Cu1 F3 Rb1 [#140], element: Cu
functional: r2SCAN+U+V (U and V by linear response)
maximum local magnetic moment (r2SCAN+U+V): 0.80 Bohr magnetons

Au1 Li1 S2 [#12]
functional: HSE06
theoretical minimum direct energy gap: 1.86 eV
density ρ: 5.71 g/cm³
ΔE vs. competing phases: 63 meV atom⁻¹

LiYNi2P2 [P-3m1]
functional: PBE
atomic volume: 14 Å³/atom

orthorhombic BaGe2
functional: r²SCAN
net magnetization: 0.0 μB/atom

cubic perovskite LiBaF3
functional: PBE
formation energy per atom: -3.5 eV per atom

Se1 Te1 V1 [#156]
functional: r²SCAN
atomic volume: 25 Å³/atom

Sr2MgWO6 [I4/m]
functional: r²SCAN
density ρ: 6.44 g/cm³
ΔE vs. competing phases: -55 meV atom⁻¹
cohesive energy (E_coh): 6.05 eV per atom

Co1 Fe1 Se4 [#14]
functional: r2SCAN+rVV10
formation energy per atom: -0.3 eV per atom

K5Ni2O6 [Cm]
functional: r²SCAN
formation energy per atom: -1.3 eV per atom

Sb2 Si1 Zr6 [#189]
functional: r²SCAN
formation energy per atom: -0.8 eV per atom

Cs4HgBi2 [P-3m1]
functional: r2SCAN+rVV10
theoretical minimum direct energy gap: 1.25 eV

Co1 I1 Mn1 [#216]
functional: r2SCAN+rVV10
atomic volume: 17 Å³/atom

Ba1 Ge1 N2 [#122]
functional: r²SCAN
atomic volume: 16 Å³/atom

B5 C1 Na1 [#99], treated as non-magnetic
functional: r²SCAN
atomic volume: 10 Å³/atom

Mn4Bi3Sb [P63/mmc]
functional: r²SCAN
atomic volume: 24 Å³/atom

Al3 Cu1 Lu3 Ni2 [#189]
functional: r²SCAN
atomic volume: 17 Å³/atom

Ba2 Ca1 H6 W1 [#225]
functional: r²SCAN
shear modulus G: 26.5 GPa
Young's modulus E: 68.9 GPa

Al1 Co2 Mn1 [#225]
functional: r²SCAN
atomic volume: 11 Å³/atom

As1 Cd1 Rb1 [#194]
functional: r²SCAN
atomic volume: 32 Å³/atom

Co2 Fe2 Si1 [#166]
functional: r²SCAN
FM stabilisation energy with both spin configurations on a common structure: 165.0 meV per magnetic atom
change in E_AFM − E_FM per 1% volume expansion: -1.72 meV per magnetic atom
relative volume excess of the ferromagnetic state over the antiparallel spin state: -0.98 %
ratio of magnetic moment magnitudes, parallel to antiparallel spin order: 1.00

Co3 O4 [#65]
functional: r2SCAN+U+rVV10
atomic volume: 10 Å³/atom
lab value: Co3 O4 (Fd-3m): volume = 9.37 Å³/atom (diffraction)

Ag1 C1 F3 O3 S1 [#148]
functional: TASK
theoretical bandgap energy: 4.4 eV

F6 Mn1 Mo1 [#148]
functional: PBE
maximum local magnetic moment: 4.15 Bohr magnetons
magnetization: 0.27 T
magnitude of the spin polarization at the Fermi level: 100 %
energy change from FM to the most stable non-FM ordering: 14 meV per magnetic atom

Co2 Fe2 Ni1 [#166]
functional: r²SCAN
net magnetization: 2.1 μB/atom